DFT results

Task: estimate the DFT (PBE) result for Ti2SrBaO6 (space group Pm) ([010] axis strained uniaxially by +2.25%) (remark: doubtful: the cells may differ in a second way, such as a distortion that only some of them made, so their differences needn't come from the stated change).
Answer: computed Eg^dir 2.093 eV
Measurements on Ti2SrBaO6 (alloy, Pm-3m) find a smallest direct gap of 3.96 eV (film, optical transmittance).

Task: estimate the DFT (PBE) result for a 2D sheet of InSbSeTe2.
Answer: average nearest-neighbor distance 2.949 Å, vertical height h between the lowest and highest atoms 6.833 Å, unit cell dimension a 4.223 Å and mean distance between the indium site and the 6 closest atoms 2.949 Å

Task: estimate the r2SCAN+D4 result for In4PAs2Sb (space group R3m) (+3% biaxial strain in the (0001) plane).
Answer: atomic volume 30.3 Å³ per atom

Q: What does revTPSS give for Ga2Mg3N4 (space group C2/c)?
A: The electron effective mass is 0.16 m_e.

Task: estimate the PET-OMat-S (machine-learned potential) result for Ni2Co4Ir (space group Cm).
Answer: bulk modulus 182 GPa

Task: estimate the HSE06@PBE result for GaAlN2 (space group P3m1).
Answer: computed E_gap 3.87 eV

Task: estimate the DFT (PBEsol) result for PbSi2C3 (space group P3m1).
Answer: atomic volume 12.7 Å³ per atom

Task: estimate the DFT (PBE) result for MgZnO2 (space group P3m1) (+1% biaxial strain in the (10-10) plane).
Answer: static εr 8.0

Q: What does DFT (PBEsol) give for ZrO2 (space group Fm-3m) (on the lattice of CeO2)?
A: The computed Eg^dir is 3.094 eV.
Measurements on unstrained ZrO2 (monoclinic, P21/c) find a smallest direct gap of 5.3 eV (electron energy loss spectroscopy).

Q: What does DFT (LDA) give for AlGaIn2O6 (space group Cm)?
A: The wavenumber of the lowest-lying optical phonon at the Brillouin zone centre (negative if imaginary) is 84.71 cm⁻¹.

Q: What does PET-OMAD-S (machine-learned potential) give for W3Ta2Ge5Si5 (space group Cm)?
A: The wavenumber of the lowest-lying optical phonon at the Brillouin zone centre (negative if imaginary) is 78.38 cm⁻¹.

Q: What does DFT (PBE) give for GeSi2C2Sn (space group P3m1)?
A: The electronic DOS in a window of about ±0.4 eV centered on the Fermi energy is 0.131 states/eV per atom.

Q: What does DFT (PBE) give for Al2PtRh (space group P4/mmm) (remark: without LO-TO splitting)?
A: The highest Γ-point phonon frequency is 374 cm⁻¹.

Task: estimate the SevenNet-0 (machine-learned potential) result for CuLi3F6 (space group Pna21).
Answer: ΔEf -2.31 eV atom⁻¹

Q: What does HSE06@PBE give for BaCl2 (space group P-3m1)?
A: The computed E_gap is 6.32 eV.

Q: What does vdW-DF-C09 give for NiPt2CoGe4 (space group Pm) (+1.6% axial strain along [100] at fixed cross-section)?
A: The electronic DOS in a window of about ±0.2 eV centered on the Fermi energy is 0.374 states/eV per atom, the E(ε) − E(0) is 2.838 meV per atom and the tension-positive uniaxial stress is 3.582 GPa.

Task: estimate the DFT (r2SCAN) result for 10H-SiC (space group P3m1) (+3.6% biaxial strain in the (0001) plane).
Answer: computed E_gap 2.12 eV
Experimentally, unstrained SiC (hexagonal, P63mc) has a band gap of 2.86 eV (single crystal).

Q: What does DFT (PBEsol) give for GeSiCSn (space group Pmm2) (external pressure of 10 GPa)?
A: The atomic volume is 16.3 Å³ per atom.

Task: estimate the DFT (PBE) result for Cr6Fe11C5 (space group C2/m).
Answer: maximum atom-resolved spin moment 1.510 μ_B

Task: estimate the PET-MAD-S 1.6 (machine-learned potential) result for WSiC2 (space group P3m1).
Answer: bulk modulus 236 GPa

Q: What does SevenNet-0 (machine-learned potential) give for ordered Sn0.5Ge0.5C7 (space group Amm2)?
A: The bulk modulus is 331 GPa.

Task: estimate the DFT (PBEsol) result for AgLiS2 (space group Pnnm) ([001] axis strained uniaxially by -0.75%).
Answer: longest Ag bond length in the first coordination shell 2.386 Å and mean strain normal to the load axis 0.313 %

Q: What does PET-MAD-S 1.6+D3(BJ) (machine-learned potential) give for SnZrO3 (space group R3m) (-0.5% biaxial strain in the (0001) plane)?
A: The E(ε) − E(0) is 0.600 meV per atom and the direction-averaged in-plane stress σip (positive for tension) is -1.329 GPa.

Task: estimate the rev-vdW-DF2 result for CdPb2H6 (space group I4/mmm).
Answer: atomic volume 13.1 Å³ per atom